Calculated properties

Calculations on Ba2Zn4Sn3Bi (space group P-4m2) with DFT (r2SCAN) yield an elastic stiffness constant C11 of 73.6 GPa, an elastic stiffness constant C12 of 39.6 GPa, an elastic stiffness constant C13 of 33.5 GPa, an elastic stiffness constant C33 of 81.7 GPa, an elastic stiffness constant C44 of 33.9 GPa and an elastic stiffness constant C66 of 27.5 GPa. With DFT (r2SCAN), we obtain for orthorhombic CuLiS3Th (space group Cmcm) a CBM effective mass of 1.40 m0. Calculations on cubic Ho2O3 with DFT (r2SCAN) yield a volume per atom of 14.6 Å³ per atom. Experimentally, it has a volume of 14.91 Å³/atom (diffraction). Calculations on hexagonal As2RhTi6 (space group P-62m) with DFT (r2SCAN) yield an optical reflectivity R at 450 nm of 49 %, an optical reflectivity R at 550 nm of 54 %, an optical reflectivity R at 633 nm of 60 % and an optical reflectivity R at 650 nm of 60 %. With DFT (r2SCAN), we obtain for Hf2CuAu (space group P4mm) an optical reflectivity R at 450 nm of 53 %, an optical reflectivity R at 550 nm of 51 %, an optical reflectivity R at 633 nm of 50 % and an optical reflectivity R at 650 nm of 50 %. With DFT (r2SCAN), we obtain for orthorhombic Dy2InNi2 (space group Cmmm) a resistivity–mean free path product along the worst axis of 31.2 ×10⁻¹⁶ Ω m². Calculations on tetragonal AuBa4Zn (space group P4/mmm) with r2SCAN+rVV10 yield an imaginary part of the interband dielectric function at 3 eV of 4.8 and an imaginary part of the interband dielectric function at 5 eV of 3.3. Calculations on cubic Bi12Pt4Sr (space group Im-3) with r2SCAN+rVV10 yield an average Bader volume of Sr of 22.1 Å3, an average Bader volume of Pt of 24.6 Å3 and an average Bader volume of Bi of 30.8 Å3.